Formula, Space group, Case, Functional, Remark, Maximum zone-center phonon frequency (no LO-TO splitting) [cm-1], measured
GeSi3O8, Pmmm, +0.75% shear strain between [001] and [100], rigid-ion Morse (force field), without LO-TO splitting, 1023, -
AlBNAs, R3m, -, CHGNet 0.3.0 (machine-learned potential), without LO-TO splitting, 649, -
NaLuO2, R-3m, -, PBE, without LO-TO splitting, 485, -
RuCo3Si8, C2/m, -, GFN1-xTB (tight binding), without LO-TO splitting, 415, -
In2GaAlO6, P-6m2, -4.5% biaxial strain in the (0001) plane, PBE, without LO-TO splitting, 676, -
rock-salt NbC, Fm-3m, +2.4% biaxial strain in the (001) plane, PET-MAD-S 1.6 (machine-learned potential), without LO-TO splitting, 477, "unstrained NbC (Fm-3m): zone-centre TO phonon 17 THz (zone-centre optical mode, TO and LO not distinguished)"
SiGe, P-6m2, -0.5% biaxial strain in the (10-10) plane, r²SCAN, without LO-TO splitting, 477, "Si0.5Ge0.5 (diamond-type random alloy, Fd-3m): highest zone-centre phonon 490 cm⁻¹ (film, 300 K, Raman scattering)"
ilmenite-type LiNbO3, R-3, -, PBE, without LO-TO splitting, 763, "highest zone-centre phonon 738 cm⁻¹ (powder, Raman scattering)"
Mg2TiSiO6, R3, -, MACE-MPA-0 (machine-learned potential), without LO-TO splitting, 718, -
MgZn3O4, P3m1, -, PBEsol, without LO-TO splitting, 586, -
Pr2PdO4, I4/mmm, -, CHGNet 0.3.0 (machine-learned potential), without LO-TO splitting, 474, -
AgSbBr4, P3m1, -, PBE+D3(BJ), without LO-TO splitting, 203, -
AsPSeTe2, R3m, -, LDA, without LO-TO splitting, 302, -
LaZn, Pm-3m, -, LDA, without LO-TO splitting, 126, -
B4PN3, P-43m, -, PET-MAD-S 1.6 (machine-learned potential), without LO-TO splitting, 1163, -
HfSSe, P3m1, +1.5% uniaxial strain along [0001], optB88-vdW, without LO-TO splitting, 293, -
BiSbSTe2, -, sheet, PBEsol, without LO-TO splitting, 231, -
Ba2ZrTiO6, Fm-3m, +1% uniaxial strain along [110], PBEsol, without LO-TO splitting, 773, -
CaF2, Fm-3m, -, LDA, without LO-TO splitting, 339, "highest zone-centre phonon 320 cm⁻¹ (fluorite, Raman spectroscopy)"
Zn2NCl, P3m1, -1% biaxial strain in the (0001) plane, PET-MAD-S 1.6+D3(BJ) (machine-learned potential), without LO-TO splitting, 636, -
CuIn2Sn2, C2/c, -, MACE-MPA-0 (machine-learned potential), without LO-TO splitting, 145, -
MgZnSe2, P3m1, -, PBEsol+U, without LO-TO splitting, 291, -
Ga2CS, P3m1, -, PBEsol, without LO-TO splitting, 622, -
InGaAl2O6, R3, -, SevenNet-l3i5 (machine-learned potential), without LO-TO splitting, 677, -